formula  space group  case  theory  remark  result  lab value
Ag$_2$MgGeSe$_4$  #82  point defect $\mathrm{Al_{i}}$  r²SCAN+rVV10, against HSE06's band edges  -  distance of the deepest charge transition level from the closer band edge 0.57 eV  -
Zr2MnFe3  R-3m  (0001) surface  r2SCAN  -  specific surface energy 2.28 J m-2  -
Cu$_2$ZnSiSeS$_3$(230) slab  #7  -  r2SCAN  may be polar  specific surface energy 0.47 J m-2  -
NdBi$_2$O$_4$I  #123  -  r2SCAN  -  heat of formation -2.04 eV atom⁻¹  -
CdGeI$_4$  #12  -  r²SCAN+rVV10  -  incompressibility 18 GPa  -
Ca2Fe7O11  C2/m  (102) surface  r²SCAN+U+rVV10  -  IP 4.94 eV  -
Tl3LaO6  Ia-3  -  r2SCAN  -  atomic volume 15.8 Å^3/atom  -
BaZn$_2$Sn$_2$  #139  -  r2SCAN  -  magnetic moment per atom 0.00 Bohr magnetons per atom  -
ordered Mg$_{0.5}$Cd$_{0.5}$Te  #115  point defect $\mathrm{Li_{i}}$  r²SCAN+rVV10  may include the filling of a band  binding energy of an extra lithium atom to the host lattice -0.31 eV; insertion voltage for a single Li atom -0.31 V  -
GeAs4S8  F-43m  (100) surface  band alignment in G0W0 (on r²SCAN's bands)  -  G₀W₀ ionisation potential (IP) 6.07 eV; G0W0 electron affinity of the most stable surface 4.59 eV  -
digallium trisulfide  #166  -  HSE06  -  calculated direct gap E$_g$^dir 1.45 eV  Ga2S3 (monoclinic, Cc): band gap = 3.05 eV (single crystal, 300 K, thermoreflectance)
Cs2HfO3  Cmc21  (100) surface  r2SCAN  -  specific surface energy 0.19 J m-2  -
Mn$_3$Pd$_5$Sn$_2$(01$\bar{1}$8) slab  #166  -  r2SCAN  -  vacuum work function 4.08 eV  -
CuIn$_3$P$_2$Te$_2$  #115  -  HSE06  -  calculated bandgap 0.79 eV  -
B2 NiSi  Pm-3m  (110) surface  the study of adsorption in the RPA (on RPBE's orbitals and structures)  -  RPA site-preference energy of CO (top minus best other site) -0.45 eV  -
CoNi$_6$Al  #123  -  r2SCAN  -  theoretical density 8.42 g/cm^3; ΔE vs. competing phases 14 meV/atom; atomisation energy per atom 4.73 eV atom⁻¹; Fermi-level density of states 0.68 per eV per atom  -
litharge (plumbous oxide)  -  -  vdW-DF-cx  -  atomic volume 19.8 Å^3/atom  volume = 19.83 Å³/atom (295 K, diffraction)
triclinic Mn$_4$Al$_{11}$(001) slab  -  -  r2SCAN  -  vacuum work function 4.32 eV  -
Li$_4$Ni$_3$Ti$_3$Sb$_2$O$_{16}$  #1  -  r²SCAN+U  -  heat of formation -2.28 eV atom⁻¹  -
RbCaAs  #129  -  r2SCAN  -  magnetic moment per atom 0.00 Bohr magnetons per atom  -
orthorhombic perovskite NdVO$_3$  -  -  r2SCAN  -  theoretical density 6.83 g/cm^3; ΔE vs. competing phases -93 meV/atom  density = 6.868 g/cm³ (perovskite, from unit-cell volume)
Gd3NbO7  Cmcm  -  r²SCAN+rVV10  -  heat of formation -3.63 eV atom⁻¹  -
Hf$_2$(CN$_2$)N$_2$  #164  point defect $\mathrm{Pd_{Hf}}$  the study of a defect (r²SCAN, against HSE06's band edges)  -  defect formation energy for a midgap Fermi level, minimized over the allowed atomic chemical potentials 3.87 eV  -
YPtAl(101) slab  #62  -  r2SCAN  -  specific surface energy 1.31 J m-2  -